Formula	Space group	System	Method	Remark	Result	observed
BiAuS2	P21/m	-	HSE06	-	theoretical minimum direct band gap 1.82 eV; theoretical Eg^SOC 1.25 eV	-
Nb8W	I4/mmm	-	r²SCAN	-	G 26 GPa; E 75 GPa	-
NaZnP	P4/nmm	-	r²SCAN	-	theoretical minimum direct band gap 1.21 eV	-
Ag2In2Te3Se	C2	-	HSE06	-	theoretical minimum direct band gap 0.95 eV; theoretical Eg^SOC 0.76 eV	-
Al4GeO8	C2/m	-	r²SCAN	-	elongation of the equilibrium crystal habit 1.1; flatness of the minimum-surface-energy crystal shape 1.339; area fraction of the dominant facet family in the Wulff shape 36 %; ⟨γ⟩_Wulff 1.44 J m-2; formation energy of a 5 nm nanoparticle -2.835 eV atom⁻¹; sphericity of the equilibrium crystal shape 0.88	-
CaNiBN	P4/nmm	-	r²SCAN	-	ΔHf -0.98 eV atom⁻¹	-
CaNi3Al2	P6/mmm	-	r2SCAN+rVV10	-	B0 120 GPa	-
LaSeS5	P1	-	r2SCAN+rVV10	-	B0 22 GPa	-
β-NiUO4	-	-	r2SCAN+U	-	ΔHf -2.66 eV atom⁻¹	-
Co6H	P-3m1	-	r²SCAN	-	ΔHf 0.04 eV atom⁻¹	-
WBe3	R-3m	-	r²SCAN	-	V/N 9.6 Å³/atom	-
Sr2CoSi2O7	P-421m	element: Co	PBEsol+U+V	-	mean linear-response U 7.64 eV; mean linear-response V (metal–ligand) 1.28 eV; fraction of d character at the top of the valence band in PBEsol+U+V 13 %	-
niobium hemicarbide	P-3m1	-	r2SCAN+rVV10, for its lowest face	-	surface energy 2.75 J m-2; work function Φ 4.42 eV	-
Cs24Pr8GaSb15O48	P3m1	-	r²SCAN	4f moments left out	net magnetization 0.00 μ_B/atom	-
full-Heusler Sr2AuBi	-	-	r²SCAN	-	ΔHf -0.98 eV atom⁻¹	-
La2MgSnO6	P21/c	-	r2SCAN+rVV10	-	net magnetization 0.00 μ_B/atom	-
HfTiN	P3m1	-	r²SCAN	-	ΔHf -1.35 eV atom⁻¹	-
SrAu2Ge2	I4/mmm	-	r²SCAN	-	V/N 21.4 Å³/atom	volume 21.05 Å³/atom (diffraction)
HoPdSn	Pnma	-	r²SCAN	-	G 41 GPa; E 108 GPa	-
Pr4Cu3Bi8	P-4m2	(112) slab	r²SCAN	-	surface energy 0.71 J m-2	-
alpha-bismuth sesquioxide	-	Co(Bi) defect	r2SCAN, against HSE06's band edges	-	donor ionization energy ΔED from the conduction band edge 2.50 eV; EA − EV 1.72 eV; depth of the deepest CTL from the closest band edge 1.65 eV	-
alpha-scandium oxide hydroxide	Pnma	-	the study of doping limits (r2SCAN+rVV10, against HSE06's band edges)	-	n-type doping limit (E_CBM − EF) 2.694 eV; Fermi-level limit for hole doping, measured upward from the top of the valence band 1.61 eV	-
Li2TeCl6	P-31m	-	r2SCAN+rVV10	-	theoretical band gap 2.91 eV	-
ordered GeTe0.8S0.2	Imm2	(101) slab	r2SCAN+rVV10	-	surface energy 0.33 J m-2	-